Calculated properties

* orthorhombic Bi$_3$In$_{13}$ (Amm2): PBEsol length of lattice vector a 9.458 Å, lattice parameter b 9.074 Å, unit-cell edge length c 10.02 Å
* monoclinic Hf$_8$C$_4$N$_3$ (C2/m), substitutional Ti on the Hf site (TiHf) (next to 4 C and 1 N), on 1 of 16 sublattice sites: r²SCAN length of lattice vector a 9.145 Å, lattice parameter b 9.131 Å, unit-cell edge length c 6.464 Å, average nearest-neighbor distance at the 5-coordinate dopant site 2.234 Å, change in cell volume per atom -1.046 %
* CsSnSb (C2/m): r²SCAN length of lattice vector a 15.06 Å, lattice parameter b 4.443 Å, unit-cell edge length c 8.707 Å
* Ca2Pt2In (C2/c): r²SCAN length of lattice vector a 10.10 Å, lattice parameter b 5.687 Å, unit-cell edge length c 8.139 Å, conventional unit cell angle β 104.6 degrees; vs measured: a = 10.043, b = 5.689, c = 8.131 Å (X-ray powder and single-crystal diffraction, on the paper's own axes)
* orthorhombic MoTi$_4$Si$_3$ (Cmmm): r²SCAN length of lattice vector a 5.640 Å, lattice parameter b 11.63 Å, unit-cell edge length c 3.594 Å
* SnGe3Si (Cm), N substituting for Ge (site 1 of 6), 1 in 18: r²SCAN length of lattice vector a 13.29 Å, lattice parameter b 3.969 Å, unit-cell edge length c 10.09 Å, average nearest-neighbor distance at the 4-coordinate dopant site 2.263 Å, change in cell volume per atom -3.583 %
* HgZn3S4 (P-43m), Ag substituting for Hg, 1 in 4: r²SCAN length of lattice vector a 5.505 Å, average nearest-neighbor distance at the 4-coordinate dopant site 2.479 Å, change in cell volume per atom -0.850 %
* monoclinic CsC$_2$N$_5$ (C2/c): r²SCAN length of lattice vector a 8.423 Å, lattice parameter b 11.10 Å, unit-cell edge length c 6.902 Å, conventional unit cell angle β 120.7 degrees